Calculated properties

## Y$_3$CdAlS$_7$ [P6$_3$, No. 173], (0001) in-plane biaxial strain of +1.5%
PBE0@PBE results
calculated smallest direct gap: 4.096 eV

## Bi$_3$SbSe$_3$Te$_3$ [Cm, No. 8], (001) in-plane biaxial strain of +2%
HSE06@PBE results
calculated smallest direct gap: 0.929 eV

## rock-salt PbTe [Fm-3m]
WC results
calculated smallest direct gap: 0.714 eV
experiment: smallest direct gap 0.32 eV (rocksalt, 300 K, direct)

## WMoSe$_4$ [P$\bar{3}$m1, No. 164], under an applied pressure of 1.5 GPa
HSE06@PBE results
calculated smallest direct gap: 1.953 eV
experiment: WMoSe4 (alloy, P63/mmc) at ambient pressure: smallest direct gap 1.6 eV (80 K, reflectance)

## Hf$_2$S$_3$Se [P$\bar{3}$m1, No. 164]
PBE+D3(BJ) results
calculated smallest direct gap: 1.346 eV

## NaAuBr$_3$ [C2/m, No. 12]
hybrid DFT (HSE06) results
calculated smallest direct gap: 0.852 eV

## Y3In2Al2GaN8 [Cm]
PBE0+D3(BJ) results
calculated smallest direct gap: 3.213 eV

## Tl$_3$AsSe$_3$ [R3m, No. 160]
HSE06@PBE results
calculated smallest direct gap: 1.226 eV
experiment: band gap 1.3 eV

## CdZnSe$_2$ [P3m1, No. 156], under an applied pressure of 4 GPa
PBE0@PBE results
calculated smallest direct gap: 2.515 eV
experiment: CdZnSe2 (alloy, F-43m) at ambient pressure: band gap 2.1 eV (experimental value quoted from Adachi's 2009 compilation)

## Sn2S3Se [Pmc21], +2.4% uniaxial strain along [010]
DFT (LDA) results
calculated smallest direct gap: 0.649 eV

## Pb2SSe [R-3m]
revPBE results
calculated smallest direct gap: 0.532 eV
experiment: PbS0.5Se0.5 (alloy, Fm-3m): band gap 0.33 eV (300 K)

## 3R-WS$_2$ [R3m, No. 160]
HSE06@PBE results
calculated smallest direct gap: 2.405 eV
experiment: smallest direct gap 2.06 eV (3R, 77 K, A exciton transition energy, exciton binding not added)

## Ge$_2$SiN$_4$ [Cc, No. 9]
DFT-PBEsol results
calculated smallest direct gap: 2.565 eV

## InGaAs$_2$ [P3m1, No. 156]
DFT (r2SCAN) results
remark: doubtful: the gap is so narrow that the bands may be crossed or inverted
calculated smallest direct gap: 0.092 eV
experiment: Ga0.5In0.5As (alloy, F-43m): band gap 0.81 eV

## CSiO$_4$ [F$\bar{4}$3m, No. 216]
PBE0@PBE results
calculated smallest direct gap: 8.355 eV

## ScPb$_2$TaO$_6$ [Pmm2, No. 25], (001) in-plane biaxial strain of -2%
DFT-PBEsol results
calculated smallest direct gap: 2.585 eV

## Na2CdSe2 [Ibam]
DFT-PBEsol results
calculated smallest direct gap: 1.264 eV

## cubic diamond (C), (001) in-plane biaxial strain of +3%
GW (G₀W₀@PBE) results
calculated smallest direct gap: 6.557 eV
experiment: unstrained C (diamond, Fd-3m): smallest direct gap 7.02 eV (single crystal, 295 K, reflectance)

## Cs$_2$SeBr$_6$ [Fm$\bar{3}$m, No. 225], (001) in-plane biaxial strain of +0.5%
HSE06@PBE results
calculated smallest direct gap: 2.871 eV

## MgSnGe$_2$O$_4$ [I4mm, No. 107]
r²SCAN0 results
calculated smallest direct gap: 2.958 eV

## Li2TaNbO6 [R3], +4.5% shear strain between [1-100] and [11-20]
hybrid DFT (HSE06) results
calculated smallest direct gap: 4.942 eV

## ScGa$_3$O$_6$ [Cm, No. 8], (001) in-plane biaxial strain of +3%
DFT-PBEsol results
calculated smallest direct gap: 2.190 eV

## Mg$_2$SSe [P3m1, No. 156]
DFT (LDA) results
calculated smallest direct gap: 2.628 eV

## MnGeO$_3$ [R3c, No. 161]
DFT-PBE results
remark: doubtful: the gap is so narrow that the bands may be crossed or inverted
calculated smallest direct gap: 0.143 eV

## MgCd$_2$ZnO$_4$ [Pm, No. 6], (100) in-plane biaxial strain of +0.8%
HSE06@PBE results
calculated smallest direct gap: 2.022 eV

## zinc-blende HfC [F-43m]
DFT (LDA) results
calculated smallest direct gap: 0.192 eV

## LaYAl2O6 [P4/mmm]
PBE0@PBE results
calculated smallest direct gap: 5.792 eV

## LaYGa$_2$O$_6$ [P4/mmm, No. 123], under an applied pressure of 4 GPa
DFT (r2SCAN) results
calculated smallest direct gap: 4.081 eV

## Ga$_2$BP$_3$ [P3m1, No. 156]
HSE06@PBE results
calculated smallest direct gap: 1.748 eV

## In3P2As [P3m1]
DFT (LDA) results
calculated smallest direct gap: 0.172 eV

## Mo2Se3Te [P3m1], +2.4% biaxial strain in the (0001) plane, other dimensions held
HSE06@PBE results
calculated smallest direct gap: 1.140 eV
experiment: Mo2Se3Te (alloy, P63/mmc): optical gap 1.42 eV (1 layer, photoluminescence peak)

## ε-FeSi [P213], -3% uniaxial strain along [001], other dimensions held
DFT-PBEsol results
remark: doubtful: the gap is so narrow that the bands may be crossed or inverted
calculated smallest direct gap: 0.132 eV
experiment: unstrained FeSi (P213): smallest direct gap 0.08 eV (single crystal, 4.2 K, infrared reflectivity and THz spectroscopy)